rhombohedral BTO [R3m], pressure: 15 GPa | vdW-DF2 | volume: 12.6 Å³ per atom; vs measured: BaTiO3 (R3m) at ambient pressure: volume 12.84 Å³/atom (diffraction)
Cd3HgZn2Te6 [P3m1], pressure: 0.5 GPa | hybrid DFT (HSE06) | volume: 32.8 Å³ per atom